Simulation summary

PbSc₂SnO₆ (lead scandium tin oxide) (R3) | r2SCAN (remark: without LO-TO splitting) | highest zone-center phonon frequency 666 cm-1
Ti2WNbRu4 (P4/mmm) | PBEsol (remark: without LO-TO splitting) | highest zone-center phonon frequency 250 cm-1
B₂CdO₆Ti (R-3) | SevenNet-0 (machine-learned potential) (remark: without LO-TO splitting) | highest zone-center phonon frequency 1153 cm-1
B₃N₂P (I-4m2), under uniaxial strain of +3% in the [100] direction | GFN1-xTB (tight binding) (remark: without LO-TO splitting) | highest zone-center phonon frequency 971 cm-1
alpha-PtTi, biaxially strained by +2% in the (001) plane | EAM (force field) (remark: without LO-TO splitting) | highest zone-center phonon frequency 246 cm-1
CdZn2S2Se (C222), +1% biaxial strain in the (001) plane | Stillinger-Weber (force field) (remark: doubtful: it relaxed to a cell whose proportions differ from the given one's by over 8%; without LO-TO splitting) | highest zone-center phonon frequency 383 cm-1
LaNiO₄ (lanthanum nickel oxide) (P-1) | HSE06 (remark: without LO-TO splitting) | highest zone-center phonon frequency 964 cm-1
Cd₂Mg₄Se₅Te (P1), under uniaxial strain of -2% in the [001] direction | r2SCAN (remark: without LO-TO splitting) | highest zone-center phonon frequency 298 cm-1
MgScSi2 (P4/mmm), on the lattice of MgScGe2 | HISS (remark: without LO-TO splitting) | highest zone-center phonon frequency 284 cm-1
tantalum monoxide (R-3m), pressure: 4 GPa | HSE06 (remark: without LO-TO splitting) | highest zone-center phonon frequency 388 cm-1
InAlN₂ (indium aluminum nitride) (R3m), biaxially strained by +0.8% in the (10-10) plane | PBEsol (remark: without LO-TO splitting) | highest zone-center phonon frequency 703 cm-1
gallium oxide (R3m) | r2SCAN (remark: without LO-TO splitting) | highest zone-center phonon frequency 720 cm-1; vs lab value: Ga2O3 (beta, monoclinic, C2/m): highest zone-centre phonon = 767.3 cm⁻¹ (293 K, polarized micro-Raman)
LiYPtSi (lithium yttrium platinum silicide) (F-43m) | HSE06 (remark: without LO-TO splitting) | highest zone-center phonon frequency 350 cm-1
MnFeB₂ (manganese iron boride) (Amm2), biaxially strained by +1.5% in the (001) plane | r2SCAN (remark: without LO-TO splitting) | highest zone-center phonon frequency 760 cm-1
AtBa₂O₆Rb (R-3) | HISS (remark: without LO-TO splitting) | highest zone-center phonon frequency 704 cm-1
TiNbAu (P4/nmm), +1.6% uniaxial strain along [100] | r2SCAN (remark: without LO-TO splitting) | highest zone-center phonon frequency 244 cm-1
Al₂As₃In₃P₂ (R3m), biaxially strained by +1% in the (0001) plane | r2SCAN (remark: without LO-TO splitting) | highest zone-center phonon frequency 432 cm-1
magnesium metasilicate post-perovskite (Cmcm), +2.25% shear deformation between [010] and [100] | HISS (remark: without LO-TO splitting) | highest zone-center phonon frequency 867 cm-1; vs lab value: unstrained MgSiO3 (R-3): highest zone-centre phonon = 802 cm⁻¹ (powder, 293 K, Raman spectroscopy)
Cd₅SSeTe₃ (R3m), under uniaxial strain of +1.6% in the [0001] direction | HSE06 (remark: without LO-TO splitting) | highest zone-center phonon frequency 266 cm-1
ClGaSe (P2₁/m), constrained to the GaSCl lattice | PET-OMat-S+D3(BJ) (machine-learned potential) (remark: without LO-TO splitting) | highest zone-center phonon frequency 413 cm-1
FeCo₂PtN (iron cobalt platinum nitride) (P4/mmm) | HSE06 (remark: without LO-TO splitting) | highest zone-center phonon frequency 697 cm-1
Sr-Ag-Cd compound Sr₂AgCd (Amm2), constrained to the Sr₂AgZn lattice | HSE06 (remark: without LO-TO splitting) | highest zone-center phonon frequency 125 cm-1
MgCd4Te5 (I-4m2), -2% biaxial strain in the (001) plane | HSE06 (remark: without LO-TO splitting) | highest zone-center phonon frequency 279 cm-1
GeSi₅Sn₂ (Cmm2) | PBEsol (remark: without LO-TO splitting) | highest zone-center phonon frequency 448 cm-1
As₄BGa₂In (R3m), biaxially strained by -0.8% in the (0001) plane | r2SCAN (remark: without LO-TO splitting) | highest zone-center phonon frequency 630 cm-1
SrCd3O4 (Pm-3m), on the lattice of Cd3HgO4 | LDA (remark: without LO-TO splitting) | highest zone-center phonon frequency 507 cm-1
Zr-V-Fe compound Zr₂VFe₃ (R-3m), pressure: 12 GPa | r2SCAN (remark: doubtful; without LO-TO splitting) | highest zone-center phonon frequency 366 cm-1
Ta-Pt-Ag compound Ta₂PtAg₃ (R-3m) | EAM (force field) (remark: without LO-TO splitting) | highest zone-center phonon frequency 296 cm-1
Ir-Co-Ni compound Ir₂CoNi (C2/m), +1.5% axial strain along [100] at fixed cross-section | PBEsol (remark: without LO-TO splitting) | highest zone-center phonon frequency 251 cm-1
CsNaH2I4 (I422) | HSE06 (remark: without LO-TO splitting) | highest zone-center phonon frequency 675 cm-1
Sr-Cu-Sn compound Sr₂CuSn₃ (Cm) | HSE06 (remark: without LO-TO splitting) | highest zone-center phonon frequency 158 cm-1
In2Ga3As4Sb (R3m), +2% biaxial strain in the (0001) plane, other dimensions held | PET-OMAD-S (machine-learned potential) (remark: without LO-TO splitting) | highest zone-center phonon frequency 242 cm-1